DFT results

r2SCAN-L predicts that Al2PtV (space group P4/mmm) has a volume per atom of 14.2 Å³/atom.
DFT (LDA) gives In3GaP3As (space group Cm) (-1.2% biaxial strain in the (001) plane) a strain energy per atom of 2.544 meV/atom and a ⟨σ_∥⟩ (tension positive) of -1.468 GPa.
AM05 predicts that Li2CsF3 (space group I4/mmm) has a ΔH_f of -2.99 eV atom⁻¹.
DFT (PBEsol) predicts that Zr2Pd3Si (space group R-3m) has a volume per atom of 16.2 Å³/atom.
hybrid DFT (HSE06) gives GaMg (space group R-3m) a volume per atom of 19.5 Å³/atom. In experiments on GaMg (I41/a), the volume is 19.16 Å³/atom (diffraction).
DFT (r2SCAN) gives ordered BeS0.5Se0.5 (space group I-42d) (under uniaxial strain of -0.8% in the [100] direction) a strain energy per atom of 0.384 meV/atom and a uniaxial normal stress (compression negative) of -0.915 GPa.
LAK gives Al2Ga2P2BiSb (space group Pmm2) a ΔH_f of -0.27 eV atom⁻¹.
hybrid DFT (HSE06) gives barium aluminate (BaAl2O4) (space group C2) a computed band gap of 5.60 eV. Experiment gives BaAl2O4 (P63) an optical gap of 6.5 eV (roughly, at 10 K, by ultraviolet excitation spectroscopy, on a powder).